ordered YSc₀.₅In₀.₅N₂ (space group R3m) by DFT (PBEsol) -> cell length a 3.352 Å, unit-cell parameter c 32.23 Å, volumetric mass density 6.252 g cm⁻³, mean distance to the closest neighbouring atom 2.334 Å, distance from scandium to the closest atom in its first coordination shell 2.264 Å, longest Sc–X distance (X = first-shell neighbor) 2.328 Å
Sc3Al2N5 (space group I4/mmm) by r2SCAN meta-GGA -> enthalpy of formation -1.7 eV per atom
Mn₂CoPd (space group P4/mmm) by PET-OMat-S (machine-learned potential) -> enthalpy of formation -0.1 eV per atom
NbWReS₆, 2D sheet, both in-plane lattice constants changed by +1.2% by r2SCAN meta-GGA -> valence band maximum below the vacuum level 5.8 eV
Ti (space group P6/mmm) by MEAM (force field) -> shear modulus (VRH average) 42.46 GPa, aggregate Young's modulus Y (VRH) 112.7 GPa, elastic stiffness c11 172.9 GPa, elastic stiffness c12 91.19 GPa, elastic stiffness c13 62.69 GPa, elastic stiffness c33 198.7 GPa [lab value: shear modulus = 60 GPa (polycrystal, resonant ultrasound), Young's modulus = 152 GPa (polycrystal, resonant ultrasound), C11 = 178.9 GPa (300 K, measured polycrystal stiffness), C12 = 90.2 GPa (300 K, measured polycrystal stiffness), C13 = 60.8 GPa (300 K, measured polycrystal stiffness), C33 = 228.4 GPa (300 K, measured polycrystal stiffness)]
IrNi3GeSi3 (space group Pm) by PET-OMat-S (machine-learned potential) -> lowest q = 0 optical phonon frequency ν_opt (minus sign if imaginary) 108.0 cm⁻¹
fluorite-type AuGa₂ by PET-MAD-S 1.6 (machine-learned potential) -> mean atomic volume 19 Å^3/atom [lab value: volume = 18.57 Å³/atom (diffraction)]
LaVO₂S (space group P4/mmm) by PET-OMat-S (machine-learned potential) -> lowest q = 0 optical phonon frequency ν_opt (minus sign if imaginary) -190.1 cm⁻¹
ZrSi (space group Fm3̄m) by PET-OMat-S (machine-learned potential) -> enthalpy of formation -0.7 eV per atom [lab value: ZrSi (orthorhombic): formation enthalpy = -35.4 kcal/mol]
CaZn₃O₄ (space group C2/m) by rigid-ion Morse (force field) -> lowest q = 0 optical phonon frequency ν_opt (minus sign if imaginary) 126.8 cm⁻¹
SnO, 2D sheet, both in-plane lattice constants changed by +1% by DFT (PBE) -> E_strain 0.647 meV per atom, avg. in-plane σ2D (tension > 0) 0.321 N/m
Ga2Al3 (space group C2/m), -3.6% biaxial strain in the (001) plane by PET-MAD-S 1.6 (machine-learned potential) -> mean atomic volume 16 Å^3/atom
CsCl-type LiAg, +2% [110] uniaxial strain by PET-OMat-S (machine-learned potential) -> E_strain 0.484 meV per atom, uniaxial stress (tension positive) 0.546 GPa
ordered Sn₀.₁Si₀.₄Ge₀.₅ (space group I4̄), +1% [100] uniaxial strain by GLLB-SC (remark: doubtful) -> CBM effective mass 0.27 m₀
Ga3NAs2 (space group I-4m2) by DFT (PBE) (remark: doubtful) -> elastic stiffness c44 55.51 GPa, Voigt-Reuss-Hill Poisson ratio ν_VRH 0.259, theoretical Vickers hardness (Hv, empirical model) 6.924 GPa, polycrystalline longitudinal elastic wave velocity vl 5.113 km/s, aggregate shear-wave velocity VS 2.918 km/s, θD from elastic constants 360.7 K
ordered FeSe₀.₅Te₀.₅, 2D sheet by HSEsol (remark: doubtful: this k-mesh is coarse for a metal) -> vacuum work function 5.3 eV